Within MACE-MPA-0 (machine-learned potential), ReFe₃N (#221) (remark: without LO-TO splitting) is found to have a maximum zone-center phonon frequency (no LO-TO splitting) of 443 1/cm.

Within PBE, HfCrN (#65) (shear strain of +1.12% between the [100] and [001] directions) is found to have a density of electronic states g(E) within roughly 0.2 eV on either side of the Fermi level of 0.821 states/eV per atom, a spin polarization around the Fermi energy of 9.97 %, a largest local magnetic moment (spin contribution) of 0.783 μB, a strain energy per atom of 0.534 meV per atom and a shearing stress of 1.222 GPa.

A sheet of VS2 was studied in HSEsol, where its EA equals 5.5 eV.

Within PBEsol, ordered Al₀.₅Ga₀.₅As (#8) is found to have a volume of 23 A^3/atom.

chromium trioxide (CrO₃) (#40) (-3.6% (001) biaxial strain) was studied in r2SCAN+rVV10, where its mh* (harmonic average over directions) equals 2.307 m_0, its strain energy per atom equals 8.436 meV per atom and its mean in-plane stress (negative in compression) equals -2.911 GPa.

Measurements on TmCo4B (P6/mmm) find a = 4.948, c = 6.862 Å (CeCo4B type, 298 K). TmCo₄B (#191) was studied in PBE, where its lattice parameter a equals 4.971 Å and its lattice parameter c equals 6.816 Å.

AlB₂N₃ (#36) (at 8 GPa) was studied in PBE, where its effective mass of electrons equals 0.87 m_0.

Na2ClF (P4/mmm) was studied in PBEsol, where its formation enthalpy equals -2.1 eV atom⁻¹.

Within PBE, TiGeO4 (Cmmm) is found to have a formation enthalpy of -2.3 eV atom⁻¹.

Within SevenNet-l3i5 (machine-learned potential), Cs₂CaSnBr₆ (#123) (at 2 GPa) is found to have a volume of 37 A^3/atom.

Within PBE, ScTiO₃ (#167) is found to have a density of electronic states g(E) within roughly 0.2 eV on either side of the Fermi level of 0.439 states/eV per atom, a spin polarization around the Fermi energy of 87.84 % and a largest local magnetic moment (spin contribution) of 0.748 μB.

Within AM05, SnSi₅Ge₆ (#5) is found to have a formation enthalpy of 0.0 eV atom⁻¹.

Within SCAN, ordered Al₀.₅Ga₀.₅N (#156) is found to have a mh* (harmonic average over directions) of 0.716 m_0.

Ge3HfNb2O9 (P4mm) was studied in rVV10, where its formation enthalpy equals -2.2 eV atom⁻¹.

Ba3ZrTi2O9 (Pmm2) (at 5 GPa) was studied in r²SCAN, where its effective mass of electrons equals 1.00 m_0.

Sc₃Ta₃Al₂N₂ (#38) was studied in PBE, where its density of electronic states g(E) within roughly 0.2 eV on either side of the Fermi level equals 0.553 states/eV per atom.

ordered Na₀.₅Li₀.₅Ta₀.₅Nb₀.₅O₃ (#146) was studied in PET-MAD-S 1.6+D3(BJ) (machine-learned potential), where its volume equals 11 A^3/atom.

Within PBE, MoWO6 (P4/mmm) (+0.5% biaxial strain in the (001) plane) (remark: without LO-TO splitting) is found to have a maximum zone-center phonon frequency (no LO-TO splitting) of 942 1/cm.

Within PBE, ordered Mg₀.₅Zn₀.₅Se (#160) is found to have a mh* (harmonic average over directions) of 0.316 m_0, a G_VRH of 17.78 GPa, a Young's modulus (Voigt–Reuss–Hill average) of 48.03 GPa, an elastic tensor component C11 of 86.47 GPa and an elastic tensor component C12 of 42.88 GPa.

As measured, PbZrO3 (Pbam) has a volume of 14.27 Å³/atom (100 K, diffraction). Within PBE, cubic perovskite lead zirconate (relaxed from Pm-3m) is found to have a volume of 15 A^3/atom.

Within PBEsol, SnGa₄Se₇ (#7) (uniaxial strain ∥ [001]: -1%) (remark: doubtful) is found to have a mh* (harmonic average over directions) of 1.476 m_0.

Within HSE03, Th2N2Se (I4/mmm) (on the lattice of Th2N2Te) is found to have a calculated lowest direct bandgap of 2.542 eV.

Within PBE, CoTi₂ (#225) is found to have an elastic tensor component C44 of 1.59 GPa and a Poisson's ratio νH in the Hill approximation of 0.447.

ordered In₀.₃₇₅Al₀.₆₂₅N (#8) was studied in BLYP+D3, where its calculated lowest direct bandgap equals 1.763 eV.